{"compound": "GaIn₂P₂As", "space_group": "Cm", "system": "Hg(In) defect (next to 1 As and 3 P), 1 in 12", "method": "PET-OMat-S+D3(BJ) (machine-learned potential)", "ΔE_sub [eV]": 1.06}
{"compound": "fcc copper", "system": "Sb(Cu) defect, 1 in 27", "method": "r2SCAN+SOC", "remark": "doubtful", "density of states within about 0.4 eV of the Fermi energy [states/eV per atom]": 0.314}
{"compound": "BaMgGe", "space_group": "P4/nmm", "method": "HSE", "V/N [Å^3/atom]": 28.9, "expt.": "volume 28.42 Å³/atom (diffraction)"}
{"compound": "SnPdS₄", "space_group": "C2/m", "system": "Br(S) defect (next to 1 Pd and 2 Sn), 1 in 36", "method": "HSE06+D3(BJ)", "remark": "doubtful", "theoretical largest energy gap near the Fermi level [eV]": 1.032}
{"compound": "CsRb2OsO4", "space_group": "I-4m2", "system": "Ru substituting for Os, 1 in 4", "method": "r²SCAN", "remark": "doubtful: the cell's symmetry or starting geometry may have kept it from a lower structure", "ΔE_sub [eV]": 0.88}
{"compound": "CoLaH₆", "space_group": "R3̄m", "system": "Zr(La) defect, 1 in 4", "method": "DD-r2SCANH", "theoretical largest energy gap near the Fermi level [eV]": 1.804, "theoretical energy separation between the highest filled and lowest empty states [eV]": 0.000}
{"compound": "MoTa₃", "space_group": "Fm3̄m", "system": "neutral V(Ta) defect (next to 4 Mo and 4 Ta), 32-atom cell, Ta-rich", "method": "LDA", "remark": "doubtful: it includes the strain energy of another functional's geometry", "ΔE_f [eV]": 4.33}
{"compound": "Sr2MgPt4Ga3", "space_group": "P-4m2", "system": "neutral Ga vacancy (8-fold site), 40-atom cell", "method": "r2SCAN+SOC", "density of states within about 0.4 eV of the Fermi energy [states/eV per atom]": 0.396}
{"compound": "Sn₂RhLa(001) surface", "space_group": "Cmcm", "system": "6.9 Å film", "method": "HSE", "density of states within about 0.2 eV of the Fermi energy [states/eV per atom]": 0.517}
{"compound": "AlK₂F₆(101̄0) surface", "space_group": "P3̄m1", "system": "9.7 Å film", "method": "r²SCAN", "nearest-neighbor distance averaged over all atoms [Å]": 2.006, "film thickness t from the outermost nuclear positions [Å]": 7.753, "shortest interatomic contact [Å]": 1.794}
{"compound": "lead palladium oxide", "space_group": "Imma", "system": "neutral V(Pd) defect, 32-atom cell, from the pure elements", "method": "GGA-PBEsol", "ΔE_f [eV]": 1.60}
{"compound": "Ta4WMo3", "space_group": "Pmmm", "system": "neutral Ta vacancy (next to 4 Mo and 4 W), 32-atom cell, from the pure elements", "method": "LDA", "remark": "doubtful: it includes the strain energy of another functional's geometry", "ΔE_f [eV]": 5.57}
{"compound": "PtRu₃GeSi₃(110) surface", "space_group": "P4mm", "system": "6.3 Å film", "method": "r2SCAN+SOC", "density of states within about 0.2 eV of the Fermi energy [states/eV per atom]": 0.397}
{"compound": "ordered Pb₄CdTe₁.₅S₀.₅Se₃", "space_group": "Pm", "method": "PET-OMat-S (machine-learned potential)", "V/N [Å^3/atom]": 30.2}
{"compound": "Ta2TiPt2Se10", "space_group": "P1", "system": "neutral Pt vacancy (site 1 of 2), 30-atom cell, from the pure elements", "method": "r2SCAN+D3(BJ)", "ΔE_f [eV]": 2.48}
{"compound": "stannite CZTS", "system": "Pb(Cu) defect, 1 in 10", "method": "r2SCAN+rVV10", "ΔE_sub [eV]": 1.78}
{"compound": "SrPdZnGa2", "space_group": "I-4m2", "method": "r2SCAN+D3(BJ)", "theoretical E_gap [eV]": 0.00}
{"compound": "lutetium pyrosilicate", "space_group": "P2₁/c", "method": "r²SCAN", "remark": "doubtful", "reciprocal of the direction-averaged inverse hole effective mass [m0]": 1.889}
{"compound": "La₆CN₂(110) surface", "space_group": "P1̄", "system": "9.3 Å film", "method": "GGA-PBEsol", "remark": "doubtful: the cells may differ in a second way, such as a distortion that only some of them made, so their differences needn't come from the stated change", "E_vac − E_F [eV]": 2.63}
{"compound": "Rh₂TaMg", "space_group": "P4/mmm", "system": "W(Ta) defect, 1 in 8", "method": "HSE", "density of states within about 0.4 eV of the Fermi energy [states/eV per atom]": 0.381}
{"compound": "CaCs₂Cl₂I₂", "space_group": "I4/mmm", "method": "GGA-PBEsol", "G_H [GPa]": 7.12, "Young's modulus (Voigt–Reuss–Hill average) [GPa]": 18.61, "C11 [GPa]": 38.45, "C12 [GPa]": 12.17, "C13 [GPa]": 5.14}
{"compound": "Be2ZnTe3", "space_group": "Cc", "system": "(010) surface, 18.3 Å film", "method": "GGA-PBEsol", "surface energy per unit area [J m⁻²]": 0.43}
{"compound": "CdK₂GeSe₄", "space_group": "I4̄2m", "method": "r2SCAN+D3(BJ)-ATM", "formation enthalpy [eV/atom]": -0.97}
{"compound": "RuV₂", "system": "thin film exposing the (0001) face, about 13 Å thick ({111} on the underlying cubic axes), with Ta for the outermost V", "method": "r²SCAN", "density of states within about 0.2 eV of the Fermi energy [states/eV per atom]": 0.763}